Calculated properties

In the lab, undoped Hf3N4 (I-43d) shows a band gap of 2.05 eV (soft X-ray absorption and emission spectroscopy). With WC, we obtain for the point defect Zn<sub>Hf</sub> in cubic Hf<sub>3</sub>N<sub>4</sub> (space group I-43d, cubic) (with 16.7% zinc) a theoretical largest energy gap near the Fermi level of 1.676 eV and a theoretical HOMO-LUMO energy gap ΔE<sub>HL</sub> of 0.000 eV.
With GAM, we obtain for a 2D sheet of HfTiS<sub>2</sub>Se<sub>2</sub> (remark: doubtful) a conduction band minimum below the vacuum level of 5.40 eV.
Calculations on the point defect Si<sub>P</sub> in CsGaP (space group Immm, orthorhombic) (1 in every 10 substituted) with PET-OMAD-S (machine-learned potential) yield a substitution energy E<sub>sub</sub> of 1.65 eV.
With GGA-PBEsol, we obtain for ordered MgS<sub>0.5</sub>Te<sub>0.5</sub> (space group I-42d, tetragonal) an E<sub>form</sub> of -1.09 eV atom⁻¹.
With HSE, we obtain for a (11-20)-oriented surface of NaYTl<sub>2</sub>Cl<sub>6</sub> (space group R-3, rhombohedral) (film thickness 11.3 Å) a surface energy of 0.23 J m⁻².
Calculations on the point defect As<sub>S</sub> (5-fold site) in Ba<sub>6</sub>ZrS<sub>8</sub> (space group Fm-3m, cubic) (1 in every 16 substituted) with GGA-PBEsol yield a total spin moment m<sub>s</sub> of the cell of 1 μ_B and a max. atomic spin moment m<sub>s</sub> of 0.449 μ_B.
Calculations on a (110)-oriented surface of Pb<sub>4</sub>SnS<sub>5</sub> (space group I4/m, tetragonal) (film thickness 13.1 Å) with HSE yield a surface energy of 0.19 J m⁻².
Calculations on LaPtGeSi (space group P21/m) with PET-OMat-S (machine-learned potential) yield an E<sub>form</sub> of -1.05 eV atom⁻¹.